Simulation summary

Calculations on β-quartz silicon(IV) oxide (+1.6% (112̄0) biaxial strain) with non-SCC DFTB (tight binding) yield a ΔE vs. the undeformed cell of 4.515 meV per atom and an avg. in-plane stress (+ = tension) of 3.482 GPa.

With LDA, we obtain for Si (elemental silicon) [C2/m, monoclinic] a G_Hill of 56.39 GPa, a VRH Young's modulus of 139.4 GPa, an isotropic Poisson ratio (VRH) of 0.236, an empirical-model Hv of 8.515 GPa and a longitudinal acoustic velocity (polycrystalline average) of 8.434 km/s. Measurements on Si (Fd-3m) find a shear modulus of 66.6 GPa (isotropic aggregate from single-crystal data), a Poisson's ratio of 0.23 (substrate, approximate), a Vickers hardness of 1100 kgf/mm² and a longitudinal speed of sound of 8.929 km/s (298 K, quasi-isotropic). Measurements on Si (diamond cubic, Fd-3m) find a Young's modulus of 179 GPa (298 K).

Calculations on Ti₃WSi₄ [Pmm2, orthorhombic] (under uniaxial strain of -1.5% in the [001] direction, other dimensions fixed) with r²SCAN yield a ⟨dNN⟩ of 2.610 Å, a minimum distance from Si to its nearest neighbors of 2.589 Å and a largest Si–ligand distance in the first coordination shell of 3.003 Å.

With rev-vdW-DF2, we obtain for ReTe2 [R3m] (at 1.5 GPa) a cell length a of 3.681 Å, a unit-cell edge length c of 19.22 Å, a crystallographic density Dx of 9.752 g/cc, a ⟨dNN⟩ of 2.694 Å, a minimum distance from Re to its nearest neighbors of 2.694 Å and a largest Re–ligand distance in the first coordination shell of 2.695 Å. Measurements on ReTe2 (orthorhombic, Pbca) at ambient pressure find a density of 9.712 g/cm³ (calculated from lattice constants).

Calculations on TaZr₂TiSe₈ [C2/m, monoclinic] (-0.75% (100) biaxial strain) with PBE+D3(BJ) yield a ΔE vs. the undeformed cell of 1.069 meV per atom and an avg. in-plane stress (+ = tension) of -1.036 GPa.

Calculations on AlNO4 [P3121] (+4.5% shear strain between [0001] and [1-100]) with r²SCAN (remark: doubtful) yield a hole effective mass mh* harmonically averaged over directions of 5.910 m_e.

With PBE, we obtain for MgTiO₃ (magnesium titanium trioxide) [R3̄, rhombohedral] (lattice parameters set to MnTiO₃ values) (remark: doubtful) a hole effective mass mh* harmonically averaged over directions of 2.456 m_e.

Calculations on Sr2Mn2O5 [P4/mmm] (spins ferromagnetic) with LDA yield a V/N of 11.8 Å^3/atom. Experimentally, Sr2Mn2O5 (Pbam) has a volume of 12.58 Å³/atom (diffraction).

Calculations on AlGaCu₂O₄ [C2/m, monoclinic] with PBEsol+U (remark: doubtful) yield a hole effective mass mh* harmonically averaged over directions of 2.352 m_e.

Calculations on Mn3Fe3Ga2 [C2/m] with PET-OMat-S (machine-learned potential) yield a V/N of 12.2 Å^3/atom.

Calculations on ZnMn₃F₈ [P4̄2m, tetragonal] with PBEsol (remark: doubtful) yield a theoretical electronic band gap of 1.70 eV.

Calculations on SrTiO₃ (strontium titanium trioxide) [Amm2, orthorhombic] (-2% (010) biaxial strain) with PBE yield a static εr of 155.4. Measurements on unstrained SrTiO3 (Pm-3m) find a static permittivity of 310 (293 K).

Calculations on Al5P2As3 [R3m] with SevenNet-l3i5 (machine-learned potential) (remark: without LO-TO splitting) yield a highest-frequency Γ mode without LO–TO splitting of 423 cm^-1.

Calculations on SnGeHf₂O₈ [Cmm2, orthorhombic] (pressurized to 4 GPa) with PBE0 yield a theoretical electronic band gap of 4.92 eV.

Calculations on Al₃AsSb₂ [P3m1, trigonal] with r2SCAN+D3(BJ)-ATM (remark: without LO-TO splitting) yield a highest-frequency Γ mode without LO–TO splitting of 367 cm^-1.

Calculations on cubic perovskite cesium cadmium tribromide (lattice parameters set to CsGeBr₃ values) with r²SCAN (remark: doubtful) yield a hole effective mass mh* harmonically averaged over directions of 1.294 m_e.